Computed values

BaMnNiP<sub>2</sub> [I-4m2], [001]–[100] shear strain: +1.5% by hybrid DFT (HSE06) → density of states within about 0.2 eV of the Fermi level 0.247 states/eV per atom
FeTlO3 [R-3], +2.25% shear strain between [1-100] and [11-20] by AK13 → reflectance at 589 nm 38.39 %, refractive index at 589 nm 2.720, extinction coefficient at 589 nm 1.955, refractive index at 193 nm 1.197, extinction coefficient at 193 nm 1.568
corundum-type indium sulphide, under uniaxial strain of +1% in the [11-20] direction, other dimensions fixed by MS-B86bl → calculated band gap 0.83 eV [observed: unstrained In2S3 (β, I41/amd): band gap = 2.0 eV (direct)]
AuZnAs [P-42m] by DFT (r2SCAN) → density 9.661 g/cm³, mean distance to the nearest neighbour 2.657 Å, lattice constant a 6.285 Å, lattice constant c 5.870 Å
Au<sub>5</sub>PS<sub>4</sub>Cl<sub>2</sub> [Cm], lattice fixed to that of Ag<sub>5</sub>PS<sub>4</sub>Cl<sub>2</sub> by hybrid DFT (HSE06) → calculated smallest direct gap 2.057 eV
CuNbO<sub>3</sub> [P2<sub>1</sub>/c], +2% (001) biaxial strain, out-of-plane dimension fixed by DFT-PBEsol → onset of strong absorption (10 per μm) 1.465 eV, reflectance at 589 nm 36.46 %, refractive index at 589 nm 3.220, extinction coefficient at 589 nm 1.569, refractive index at 193 nm 1.782, extinction coefficient at 193 nm 1.386
ordered Mg<sub>0.25</sub>Hg<sub>0.75</sub>S<sub>0.5</sub>Se<sub>0.5</sub> [R3m] by DFT (r2SCAN) → lowest optical phonon at the zone centre (negative if imaginary) 18.32 cm⁻¹
PbTi<sub>2</sub>SnO<sub>6</sub> [Amm2], uniaxial strain ε = -1.5% along [100] by DFT-PBEsol (remark: doubtful) → hole mass (harmonic mean over directions) 0.530 m_e
Al<sub>3</sub>PAs<sub>2</sub> [P-3m1] by hybrid DFT (HSE06) (remark: doubtful) → density of states within about 0.2 eV of the Fermi level 0.254 states/eV per atom
MnNi<sub>5</sub>Ga<sub>2</sub> [I4/mmm] by DFT (r2SCAN) (remark: not the ground state; doubtful: it includes the strain energy of another functional's geometry) → energy of formation -0.24 eV per atom
BaLuAgS3 [Cmcm], +0.5% biaxial strain in the (001) plane by DFT-PBEsol → mean electron mass 0.65 electron masses
ordered PtS<sub>0.2</sub>Se<sub>1.6</sub>Te<sub>0.2</sub> [P3m1] by r2SCAN+D3(BJ) → volume 21.0 Å³ per atom
Pt<sub>2</sub>CuAl<sub>4</sub> [R-3m] by mBEEF (remark: doubtful: it includes the strain energy of another functional's geometry) → energy of formation -0.94 eV per atom
potassium hexafluorobromate(V) [R-3m] by DFT-PBEsol → energy of formation -1.55 eV per atom
RbSbV<sub>2</sub>O<sub>6</sub> [I-42m], 6 GPa by WC → net moment 0.19 μB per atom
Co<sub>5</sub>Ag<sub>3</sub> [P3m1], spin polarization neglected by vdW-DF (remark: doubtful: it includes the strain energy of another functional's geometry) → energy relative to the ferromagnetic start 329.3 meV per Co atom
Nb<sub>2</sub>Co<sub>4</sub>Al<sub>3</sub> [P-3m1] by DFT-PBEsol → volume 13.0 Å³ per atom
Li5IrO4 [C2/m] by DFT (LDA) → net moment 0.19 μB per atom
C<sub>18</sub>H<sub>10</sub>F<sub>2</sub>N<sub>2</sub>S<sub>4</sub> [P-1] by HSE06+D3(BJ) (remark: doubtful: it includes the strain energy of another functional's geometry) → energy of formation -0.07 eV per atom
CdTi<sub>2</sub>Mo [P4/mmm] by LAK → density of states within about 0.2 eV of the Fermi level 0.876 states/eV per atom, mean Fermi velocity 2.853 10⁵ m/s
Mg<sub>2</sub>PN<sub>3</sub> [Cmc2<sub>1</sub>], under uniaxial strain of +2.4% in the [010] direction, other dimensions fixed by RS-DDH → calculated band gap 5.47 eV [observed: unstrained Mg2PN3 (Cmc21): band gap = 5.0 eV (powder, diffuse reflectance)]
Si<sub>2</sub>C<sub>3</sub> [C2/m] by DFT (r2SCAN) → hole mass (harmonic mean over directions) 0.404 m_e, median energy of the optical transitions 6.202 eV
CsIrF<sub>6</sub> [R-3m], uniaxial strain ε = -0.75% along [0001] by DFT-PBEsol → spin polarisation near the Fermi level -100 %, largest spin moment on one atom 1.233 μB, energy relative to the unstrained cell 0.279 meV/atom, uniaxial stress, positive in tension -0.218 GPa
UNi<sub>4</sub>Al [F-43m] by LDA+SOC → volume 12.7 Å³ per atom
β-dialuminium titanium pentaoxide [Cmcm], (001) plane strained biaxially by -2.4% by hybrid DFT (HSE06) → calculated band gap 4.83 eV
Co<sub>7</sub>Ge<sub>3</sub>Si [P-6m2] by hybrid DFT (HSE06) (remark: doubtful) → volume 12.5 Å³ per atom
Sc<sub>6</sub>PtSe<sub>2</sub> [P-62m] by PET-OMAD-S (machine-learned potential) → elastic constant C44 61.14 GPa, Poisson's ratio (Hill average) 0.288, longitudinal speed of sound in a polycrystal 4.723 km/s, transverse speed of sound in a polycrystal 2.575 km/s, elastic Debye temperature 317.1 K
K<sub>3</sub>Nb<sub>2</sub>S<sub>11</sub> [C2/c] by DFT-PBEsol (remark: doubtful) → hole mass (harmonic mean over directions) 6.099 m_e
HfTiSSe2Te [Pm], +2.25% shear strain between [001] and [010] by SCAN+rVV10 (remark: doubtful: the cells may differ in a second way, such as a distortion that only some of them made, so their differences needn't come from the stated change) → density of states within about 0.2 eV of the Fermi level 0.096 states/eV per atom
Sr<sub>4</sub>CuAuBi<sub>2</sub> [P4/mmm] by DFT (r2SCAN) → calculated band gap 0.21 eV
Mn<sub>3</sub>Co<sub>4</sub>Pb [P4/mmm] by SevenNet-l3i5 (machine-learned potential) (remark: doubtful: it relaxed to a cell whose proportions differ from the given one's by over 8%; without LO-TO splitting) → top optical phonon 270 cm⁻¹
CN [P-6m2] by PET-OMAD-S (machine-learned potential) → volume 6.2 Å³ per atom